First-principles data

At the DFT-r2SCAN level, Ni<sub>2</sub>Al<sub>3</sub> (P6<sub>3</sub>/mmc) shows a density of 4.537 g/cm³, a mean distance to the nearest neighbour of 2.384 Å, a lattice constant a of 3.914 Å, a lattice constant c of 10.95 Å and a mean distance from the Al site to its first shell of neighbours of 2.558 Å. When Ni2Al3 (P-3m1) is measured, the density is 4.9 g/cm³. At the TASK level, Cs<sub>2</sub>SrSn<sub>2</sub>S<sub>4</sub> (C2/m) shows a theoretical band gap of 1.75 eV. At the HSE12 level, HfTiN<sub>2</sub>O (I4mm) ((110) plane strained biaxially by +1.6%, remaining dimensions unchanged) shows a theoretical smallest direct gap of 2.827 eV. According to DFT-HSE06, FrLuSe2 (P63/mmc) has a theoretical smallest direct gap of 2.812 eV. At the MS1 level, Na2HfWO6 (R-3) (remark: doubtful) shows a hole mass (harmonic mean over directions) of 4.090 m_e. At the r²SCAN+D3(BJ)-ATM level, NaInSe<sub>2</sub> (I-42d) shows a static dielectric constant of 7.9. At the DFT-r2SCAN level, TaWZr<sub>2</sub>C<sub>4</sub> (P2/m) (same cell size and shape as TaWV<sub>2</sub>C<sub>4</sub>) shows a resistivity at 300 K of 15.8 μΩ cm. According to DFT-r2SCAN, BaZnAsH (P3m1) has an electron effective mass of 0.19 m_e. According to DFT-PBEsol, Sc6PtAl2 (P-62m) has a lowest optical phonon at the zone centre (negative if imaginary) of 79.84 cm⁻¹. At the HISS level, MoAl (Cm) shows a density of states within about 0.2 eV of the Fermi level of 0.497 states/eV per atom. According to PET-OMAD-S (machine-learned potential), YCuTe<sub>2</sub> (P3m1) has a lowest optical phonon at the zone centre (negative if imaginary) of 70.74 cm⁻¹. At the DFT-r2SCAN level, NbAs<sub>2</sub> (C2/m) (biaxially strained by -3% in the (100) plane) shows a volume of 17.4 Å³/atom. Experiment gives unstrained NbAs2 (C2/m) a volume of 18.01 Å³/atom (295 K, diffraction). According to PET-OMat-S (machine-learned potential), HfTa2Nb3N6 (P-6m2) has a formation energy of -1.20 eV/atom. According to mBEEF, LiHfIrSn (F-43m) has a volume of 16.1 Å³/atom. At the DFT-HSE06 level, MgBi<sub>2</sub>F<sub>8</sub> (C2/m) shows a lowest optical phonon at the zone centre (negative if imaginary) of 85.34 cm⁻¹. At the v2-sregTM level, La2Rh4NiPtB2 (#139) shows a density of states within about 0.2 eV of the Fermi level of 0.138 states/eV per atom. At the PET-MAD-S 1.6 (machine-learned potential) level, ordered Mg<sub>0.4</sub>Cd<sub>0.4</sub>Zn<sub>0.2</sub>Te (Imm2) shows a shear modulus (Hill average) of 14.51 GPa, a Young's modulus (Hill average) of 38.68 GPa, a Poisson's ratio (Hill average) of 0.333, a longitudinal speed of sound in a polycrystal of 3.439 km/s, a transverse speed of sound in a polycrystal of 1.722 km/s and an elastic Debye temperature of 179.0 K. At the DFT-PBEsol level, OsAsSe (P2<sub>1</sub>/c) (remark: without LO-TO splitting) shows a highest zone-center phonon of 313 cm-1. At the HSE06+BSE level, CsNa<sub>2</sub>BiBr<sub>6</sub> (R3) ((0001) plane strained biaxially by +2.4%, remaining dimensions unchanged) shows a binding energy of the lowest direct exciton of 1.349 eV, an energy of the lowest bright exciton of 3.361 eV and a refractive index at 589 nm with excitons of 2.120. At the SG4 level, Pb<sub>4</sub>CdSTe<sub>4</sub> (R-3m) (pressure: 4 GPa) shows a volume of 28.2 Å³/atom. According to DFT-PBEsol, L12 Mn<sub>3</sub>Ge (Pm-3m) (biaxially strained by +2% in the (001) plane) has a density of states within about 0.2 eV of the Fermi level of 1.102 states/eV per atom, a mean Fermi velocity of 1.935 10⁵ m/s, a spin polarisation near the Fermi level of 55.08 %, a largest spin moment on one atom of 1.709 μB, an energy relative to the unstrained cell of 2.646 meV/atom and a mean in-plane stress, positive in tension of 1.671 GPa. In experiments on unstrained Mn3Ge (Pm-3m), the ordered moment is 0.87 μB (powder, for Mn, saturation magnetisation per Mn). At the DFT-PBEsol level, SrLa2SnO6 (R3) shows an elastic constant C33 of 103.8 GPa, an elastic constant C44 of 46.58 GPa, a Poisson's ratio (Hill average) of 0.315, a longitudinal speed of sound in a polycrystal of 5.135 km/s, a transverse speed of sound in a polycrystal of 2.668 km/s and an elastic Debye temperature of 356.3 K. At the DFT-HSE06 level, CaMgInZn<sub>2</sub> (F222) shows a theoretical band gap of 0.00 eV. At the SevenNet-l3i5 (machine-learned potential) level, AgGa<sub>4</sub>AlSe<sub>8</sub> (P-42m) shows an elastic constant C44 of 17.18 GPa, a Poisson's ratio (Hill average) of 0.277, a longitudinal speed of sound in a polycrystal of 3.277 km/s, a transverse speed of sound in a polycrystal of 1.821 km/s and an elastic Debye temperature of 204.3 K. At the DFT-r2SCAN level, AuSn (Pm-3m) shows a volume of 21.8 Å³/atom. In experiments on AuSn (P63/mmc), the volume is 22.35 Å³/atom (diffraction). At the DFT-r2SCAN level, Al<sub>3</sub>PAs<sub>2</sub> (Imm2) (remark: without LO-TO splitting) shows a highest zone-center phonon of 423 cm-1. At the r²SCAN-L level, Zr<sub>2</sub>N<sub>2</sub>Te (P6<sub>3</sub>/mmc) shows a formation energy of -1.60 eV/atom. At the DFT-r2SCAN level, ordered BaRhSi<sub>1.5</sub>Ge<sub>1.5</sub> (C2) shows a density of 6.395 g/cm³, a mean distance to the nearest neighbour of 2.632 Å, a lattice constant a of 6.255 Å, a lattice constant b of 10.37 Å, a lattice constant c of 6.265 Å and a β of the conventional cell of 91.00 °. According to PET-OMat-S (machine-learned potential), ScHfZr<sub>3</sub> (Cm) (biaxially strained by +2.4% in the (001) plane) has a lowest optical phonon at the zone centre (negative if imaginary) of 80.01 cm⁻¹. At the DFT-PBEsol level, Ta<sub>4</sub>Mo (R-3m) shows an elastic constant C33 of 337.4 GPa, an elastic constant C44 of 79.95 GPa, a Poisson's ratio (Hill average) of 0.348, a longitudinal speed of sound in a polycrystal of 4.486 km/s, a transverse speed of sound in a polycrystal of 2.167 km/s and an elastic Debye temperature of 281.4 K. According to DFT-PBEsol, ordered Mg<sub>0.6</sub>Zn<sub>0.4</sub>S<sub>0.6</sub>Se<sub>0.4</sub> (R3m) (pressure: 3 GPa) has a lowest optical phonon at the zone centre (negative if imaginary) of 29.15 cm⁻¹, a mean electronic relative permittivity of 5.259, a long-wavelength refractive index (mean over directions) of 2.293 and a birefringence (extraordinary less ordinary index) of -0.076. At the DFT-r2SCAN level, Ba2Au (C2/m) shows a density of states within about 0.4 eV of the Fermi level of 0.897 states/eV per atom and a highest zone-centre vibration of the computed cell of 98.47 cm⁻¹.